First-principles data

Sb4S3Te3 in C2/m by PBE+D3(BJ) -> volume 28.2 Å³ per atom
cubic titanium orthosilicate in F-43m, No. 216 by GW (G0W0 from PBE) -> calculated smallest direct gap 6.998 eV
hexagonal PtSb in P63/mmc, No. 194, wurtzite-type initial configuration by WC (remark: doubtful) -> density of states within about 0.2 eV of the Fermi level 0.623 states/eV per atom, mean Fermi velocity 6.976 10⁵ m/s
NaLuHf2O6 in Pmm2 by DFT-PBEsol -> mean electron mass 0.43 electron masses
monoclinic SbIn in C2/m, No. 12 by DFT-PBEsol (remark: doubtful) -> mean Fermi velocity 11.60 10⁵ m/s
monoclinic SnSi2O6 in C2/c, No. 15, (100) in-plane biaxial strain of +1% by DFT-PBEsol -> lowest optical phonon at the zone centre (negative if imaginary) 119.0 cm⁻¹, mean electronic relative permittivity 3.099, long-wavelength refractive index (mean over directions) 1.760
rhombohedral Si3C in R3m, No. 160 by MACE-MPA-0 (machine-learned potential) -> energy of formation 0.24 eV per atom
β-cristobalite-type germanium oxide in I-42d, No. 122 by MACE-MPA-0+D3(BJ) (machine-learned potential) -> energy of formation -1.81 eV per atom [expt.: GeO2 (phase not stated): formation enthalpy = -580 kJ/mol (298 K)]
trigonal VSbCl in P3m1, No. 156 by vdW-DF-cx (remark: not the ground state) -> net moment 0.34 μB per atom
AgAl in P-6m2, +2% biaxial strain in the (0001) plane, other dimensions held by DFT-PBEsol -> density of states within about 0.2 eV of the Fermi level 0.262 states/eV per atom, mean Fermi velocity 9.780 10⁵ m/s, energy relative to the unstrained cell 8.508 meV/atom, mean in-plane stress, positive in tension 3.901 GPa
HgZnI4, ultrathin sheet by DFT-PBEsol -> mean in-plane Young's modulus of the sheet 17.83 N/m
trigonal WNbC in P3m1, No. 156 by DFT-PBEsol -> density 12.32 g/cm³, mean distance to the nearest neighbour 2.131 Å, lattice constant a 3.075 Å, lattice constant c 4.753 Å, mean distance from the W site to its 3 nearest neighbours 2.114 Å
hexagonal RbVCl3 in P63/mmc, No. 194 by DFT-PBE -> mean electron mass 1.28 electron masses
Nb2TiVO8 in Pmmm by DFT-PBE -> net moment 0.17 μB per atom
orthorhombic sodium hydroxide, initial space group Cmcm by PBE0 -> calculated smallest direct gap 5.257 eV
cubic CsRbSnI6 in F-43m, No. 216, +2.25% strain along [111], no Poisson relaxation by hybrid DFT (HSE06) -> calculated band gap 0.77 eV
Pb2SiSe4 in P21/c by DFT (r2SCAN) (remark: doubtful: the result may have an error that comes from the set-up or the analysis) -> mean electron mass 0.56 electron masses
hexagonal titanium aluminide in P-6m2, No. 187, (11-20) in-plane biaxial strain of -1.6% by PET-OMat-S (machine-learned potential) -> volume 16.4 Å³ per atom
tetragonal MnCoNi6 in P4/mmm, No. 123, (001) in-plane biaxial strain of -1.6% by DFT-PBEsol -> calculated band gap 0.00 eV
monoclinic Pb8Se7Te in C2/m, No. 12, (100) biaxial strain, ε∥ = +2%, ε⊥ = 0 by HSEsol -> calculated band gap 0.75 eV
gamma-triphosphorus pentanitride in Imm2, No. 44, (001) in-plane biaxial strain of -1.2% by DFT (LDA) -> mean electron mass 0.94 electron masses
rhombohedral Sr2SeSO2 in R3m, No. 160 by AM05 -> energy of formation -1.77 eV per atom
trigonal PbGeCSi in P3m1, No. 156 by DFT (LDA) (remark: without LO-TO splitting) -> top optical phonon 734 cm⁻¹
monoclinic RuNbO4 in P21/c, No. 14 by DFT-PBE -> largest spin moment on one atom 0.249 μB
tetragonal Sr2HfTiO6 in P4/mmm, No. 123, pressurized to 3 GPa by mBJ (remark: doubtful) -> hole mass (harmonic mean over directions) 1.553 m_e
rhombohedral CdPbTe2 in R3m, No. 160 by PW91 (remark: without LO-TO splitting) -> top optical phonon 142 cm⁻¹
tetragonal HfMoO5 in I4mm, No. 107 by DFT (r2SCAN) -> energy of formation -2.67 eV per atom
BaSi2 in P6/mmm, at 2 GPa by r2SCAN+D3(BJ) -> volume 24.1 Å³ per atom [expt.: BaSi2 (P6/mmm) at ambient pressure: volume = 26.87 Å³/atom (diffraction)]
orthorhombic W2MoO9 in Cmmm, No. 65, (010) in-plane biaxial strain of +2% by DFT-PBE -> lattice constant a 7.609 Å, lattice constant b 12.81 Å, lattice constant c 3.906 Å, density 5.301 g/cm³, mean distance to the nearest neighbour 1.930 Å, shortest distance from W to its first shell of neighbours 1.917 Å
TaFe3 in Fm-3m by DFT (r2SCAN) -> volume 12.9 Å³ per atom
tetragonal MgPbO2 in P4mm, No. 99 by DFT (LDA) -> volume 16.7 Å³ per atom
hexagonal Co2Al5 in P63/mmc, No. 194, (0001) in-plane biaxial strain of +2.4% by WC -> density of states within about 0.4 eV of the Fermi level 0.303 states/eV per atom